Simulation summary

Crystal; Symmetry; System; Theory; Remark; Result; experiment
PdAuIn2; Fm-3m; -; r2SCAN; -; "shear modulus 14 GPa; elastic modulus 41 GPa"; -
SrMgCl4; I41/a; -; r²SCAN+rVV10; -; formation energy -2.55 eV atom⁻¹; -
Ta6RhTe; Cmcm; -; PBEsol; -; mean atomic volume 18.7 Å3/atom; -
Cd11Zn12BO23N; R3; -; B3LYP; -; mean atomic volume 13.8 Å3/atom; -
ScTiC; F-43m; -; r2SCAN; -; formation energy -0.61 eV atom⁻¹; -
Ni8Zn3GeSi12; I-4m2; -; r2SCAN; -; "equilibrium crystal shape (ECS) elongation 1.01; flatness of the Wulff polyhedron 1; largest {hkl} Wulff area fraction 58 %; weighted surface energy γ̄ (Wulff shape) 1.43 J/m2; formation energy at a particle size of 5 nm -0.186 eV atom⁻¹; Wadell sphericity of the Wulff polyhedron 0.93"; -
NaLaSiO4; P21/c; no spin; r2SCAN; -; formation energy -3.18 eV atom⁻¹; -
TlBaZr2O6; Fm-3m; -; r2SCAN; -; "theoretical density 7.04 g/cm^3; energy above the convex hull of competing phases 126 meV/atom; cohesive energy Ec 6.18 eV atom⁻¹; DOS(EF) 0.22 per eV per atom"; -
Pt3Cd7; R3; -; r2SCAN; -; total magnetic moment per atom 0.00 Bohr magnetons per atom; -
CaTe2O7; Imma; -; r2SCAN; -; "theoretical density 4.85 g/cm^3; energy above the convex hull of competing phases 72 meV/atom; cohesive energy Ec 4.13 eV atom⁻¹"; -
Pd2ZnSi; P21; -; r2SCAN; -; formation energy -0.54 eV atom⁻¹; -
LiNi15Th16N32; I4/m; -; r2SCAN; -; incompressibility 184 GPa; -
hcp Zn; P63/mmc; -; r²SCAN+rVV10; -; mean atomic volume 14.1 Å3/atom; volume = 15.21 Å³/atom (diffraction)
(21-31) Co4Si3P surface; R3; no spin; r2SCAN; -; surface energy 1.52 J/m2; -
K2BaO2; P-3m1; -; r²SCAN+rVV10; -; incompressibility 44 GPa; -
Fe5Pd3; P-1; -; r2SCAN; -; "maximum local magnetic moment 3.14 μB; μ0M 1.73 T; spin polarization ratio at the Fermi energy (absolute value) 63 %; energy of the lowest non-ferromagnetic order relative to the ferromagnetic state 28.4 meV per magnetic atom"; -
LiPr2BN2Te2; C2; -; r²SCAN+rVV10; -; "theoretical density 5.48 g/cm^3; DOS(EF) 0.343 per eV per atom"; -
Al2GeS4; P-3m1; -; G0W0@r²SCAN (with r²SCAN's spin-orbit coupling added); -; "minimum vertical band gap from one-shot GW with spin-orbit coupling 3.09 eV; calculated energy of the minimum direct gap above Eg in G₀W₀ with SO coupling 0.75 eV"; -
(100) Fe2Cr3O12 surface; Pbcn; -; r²SCAN+U+rVV10; -; surface energy 0.45 J/m2; -
Cs2SnSe2S; C2/m; -; r²SCAN+rVV10; -; mean atomic volume 38.3 Å3/atom; -
Al(NH3)(NH2)F2; Pc; -; r²SCAN+rVV10; -; total magnetic moment per atom 0.00 Bohr magnetons per atom; -
KCN; Pmmn; -; r²SCAN+rVV10; -; total magnetic moment per atom 0.00 Bohr magnetons per atom; -
tricalcium tellurate (Ca3TeO6); P21/c; -; r2SCAN; -; formation energy -2.62 eV atom⁻¹; -
Mn2TiSi; Fm-3m; (331) surface; r2SCAN; -; surface energy 2.10 J/m2; -
CsNi10Sn2Te4; P4/mmm; -; r²SCAN+rVV10; the magnetic order is undecided; total magnetic moment per atom 0.06 Bohr magnetons per atom; -
gallium(III) molybdate (Ga2Mo3O12); Pbcn; -; HSE06; -; total magnetic moment per atom 0.00 Bohr magnetons per atom; -
Cs12HfSiTe2F16; R-3m; -; HSE06; -; calculated band gap 3.16 eV; -
(210) Sc5MgCu4 surface; P4/m; -; r2SCAN; -; electron work function 3.36 eV; -
Nb9C3P5SBr; P3m1; -; r²SCAN+D4; -; "exfoliation energy per unit area 28.6 meV/Å^2; exfoliation energy without dispersion correction 13.7 meV/Å^2"; -
Ta8Hg2Zn2C7; P-3m1; -; r2SCAN; -; formation energy -0.52 eV atom⁻¹; -
ZnGaPS; Pmn21; -; the study of doping limits (r²SCAN, against HSE06's band edges); -; "VBM-referenced Fermi energy at the hole-doping limit 0.19 eV; depth of the n-type pinning level below the bottom of the conduction band 0.73 eV; doping limit (lesser of n-type and p-type) 0.19 eV"; -
KNa3; P63/mmc; -; r2SCAN; -; "theoretical density 0.96 g/cm^3; energy above the convex hull of competing phases 24 meV/atom; cohesive energy Ec 1.00 eV atom⁻¹; DOS(EF) 0.53 per eV per atom"; -